Computed values

Task: estimate the GGA-PBE result for a neutral Si vacancy in stishovite (SiO2) (24-atom supercell, Si-rich conditions) (remark: doubtful: it includes the strain energy of another functional's geometry).
Answer: defect formation enthalpy ΔH_f 13.21 eV

Task: estimate the GGA-PBEsol result for a Ga2AlN3(010) slab (Immm) (thickness t = 4.2 Å).
Answer: CBM depth below vacuum 3.23 eV

Q: What does GGA-PBE give for an InSc2N3(10-10) slab (P-3m1) (thickness t = 5.6 Å)?
A: The surface energy per unit area is 2.56 J m⁻².

Task: estimate the PBE+rVV10L result for the (001) surface of MgTiN2 (Pnma) (3.6 Å film).
Answer: valence band maximum below the vacuum level 4.70 eV

Q: What does revPBE give for a GaInAsSb(11-20) slab (R3m) (thickness t = 8.8 Å) (remark: doubtful: it includes the strain energy of another functional's geometry)?
A: The surface energy per unit area is 0.22 J m⁻².

Task: estimate the r2SCAN+D3(BJ)-ATM result for Y2TaNbO8 (C2).
Answer: average volume per atom 12.2 Å³ per atom

Q: What does optB88-vdW give for MnTiO3 (R3c) (remark: not the ground state)?
A: The calculated VBM–CBM gap is 0.68 eV.

Q: What does GGA-PBE give for Hf3Ti2MoN6 (P-62m) (remark: doubtful: it includes the strain energy of another functional's geometry)?
A: The energy of mixing ΔE_mix (reference states: HfTiN2 and HfMoN2, both in space group P-6m2) is -42.68 meV atom⁻¹.

Task: estimate the r²SCAN result for a NiAs-type SnCu(10-10) slab (thickness t = 10.7 Å) (remark: doubtful).
Answer: density of states N(E) averaged over approximately E_F ± 0.2 eV 0.454 states/eV per atom

Q: What does GGA-PBEsol give for Sn substituting for Sb in Hf4CoIr3Sb4 (P-43m) (1 in 8)?
A: The substitution energy E_sub is 0.67 eV.

Q: What does GGA-PBE give for TaMoSe2Te2 (P1) (remark: doubtful)?
A: The density of states N(E) averaged over approximately E_F ± 0.4 eV is 0.512 states/eV per atom.

In experiments on CoCl2 (R-3m), the volume is 21.09 Å³/atom (diffraction).
Task: estimate the rev-vdW-DF2 result for CdCl2-type CoCl2.
Answer: average volume per atom 19.9 Å³ per atom

Task: estimate the revPBE result for a NiCuAl2(110) slab (P4/mmm) (thickness t = 4.1 Å) (remark: doubtful: it includes the strain energy of another functional's geometry).
Answer: surface energy per unit area 1.16 J m⁻²

Task: estimate the r²SCAN result for Si substituting for Ga in In2GaAlN4 (Cm) (25% Si).
Answer: cell parameter a 10.96 Å, b-axis lattice constant 3.296 Å, lattice parameter c 5.822 Å, mean dopant–neighbour distance over the 4 closest atoms 1.785 Å and lattice volume change on a per-atom basis -0.707 %

Task: estimate the GGA-PBE result for a TiNbO4(100) slab (I-4m2) (thickness t = 3.9 Å).
Answer: electron work function 3.99 eV

Task: estimate the rSCAN result for Zr6CoAlGa (P-6).
Answer: density of states N(E) averaged over approximately E_F ± 0.4 eV 0.965 states/eV per atom

Task: estimate the GGA-PBEsol result for a NbPt2(001) slab (Immm) (thickness t = 8.5 Å).
Answer: surface energy per unit area 2.58 J m⁻²

Q: What does HSE06@PBE give for a chalcopyrite MgSnAs2(110) slab (thickness t = 8.6 Å)?
A: The calculated VBM–CBM gap is 1.49 eV.

Task: estimate the SevenNet-0+D3(BJ) (machine-learned potential) result for a neutral S interstitial in MnS (I-4m2) (32-atom cell, Mn-rich) (remark: doubtful).
Answer: defect formation enthalpy ΔH_f 1.42 eV

Task: estimate the DFT-LDA result for a neutral N vacancy (next to 1 Al and 5 Sc) in Sc3AlN4 (Cmmm) (32-atom supercell).
Answer: average nearest-neighbor outward relaxation at the defect site 0.063 Å and greatest distance moved by any host atom 0.125 Å

Q: What does PET-OMat-S (machine-learned potential) give for a neutral S-on-Se antisite defect in Mn2SSe (R-3m) (28-atom supercell, referenced to the pure elements)?
A: The defect formation enthalpy ΔH_f is -0.27 eV.

In experiments on TaIrSi (Pnma), the volume is 14.64 Å³/atom (diffraction).
Q: What does GGA-PBE give for TaIrSi (Pnma)?
A: The average volume per atom is 15.0 Å³ per atom.

Q: What does PBE0@PBE give for a sheet of LiSbO2 (P4mm) (1-layer slab)?
A: The calculated lowest direct bandgap is 4.680 eV.

Q: What does GGA-PBEsol give for an Al dopant on a Ti site in Ba2TiPbO6 (P4mm) (substitution level 1/4) (remark: doubtful: the moment doesn't fit the electron count, so bands are partly filled on this k-mesh)?
A: The net spin magnetisation per cell is 0.846 Bohr magnetons and the maximum local spin moment is 0.090 Bohr magnetons.

Q: What does DFT-LDA give for SnSi7 (P3m1)?
A: The density of states N(E) averaged over approximately E_F ± 0.4 eV is 0.093 states/eV per atom.

Task: estimate the WC result for BN (P-6m2) (remark: doubtful).
Answer: harmonic mean of the directional hole effective masses 0.910 m_e

Task: estimate the GGA-PBEsol result for a neutral Al vacancy in LiAlS2 (P3m1) (36-atom supercell, referenced to the pure elements) (remark: doubtful).
Answer: defect formation enthalpy ΔH_f 3.20 eV

Task: estimate the GGA-PBEsol result for a ScBS3(100) slab (I-4m2) (thickness t = 5.1 Å).
Answer: density of states N(E) averaged over approximately E_F ± 0.2 eV 0.201 states/eV per atom

Task: estimate the GGA-PBEsol result for a MnNiAs(110) slab (F-43m) (thickness t = 10.0 Å) (remark: doubtful: the average over energy may be far from the value at the Fermi level itself, and can even change the other way).
Answer: electron spin polarization in an energy window around E_F 68.66 %

Task: estimate the EAM (force field) result for Fe3Co2Pd (Cmmm) (remark: doubtful: it relaxed to a cell whose proportions differ from the given one's by over 8%).
Answer: Voigt–Reuss–Hill shear modulus 62.82 GPa, modulus of elasticity (Hill average) 169.2 GPa, isotropic Poisson ratio (VRH) 0.347, longitudinal wave velocity of the polycrystalline aggregate 5.428 km/s, transverse sound velocity v_t of the polycrystalline aggregate 2.630 km/s and Debye temperature from elastic constants 385.0 K

Task: estimate the GGA-PBE result for ScVAlAs (Pmn21) (remark: doubtful: it includes the strain energy of another functional's geometry).
Answer: heat of formation -0.44 eV per atom

Task: estimate the r²SCAN result for an AlIr(11-20) slab (R-3m) (thickness t = 8.4 Å).
Answer: electron work function 4.47 eV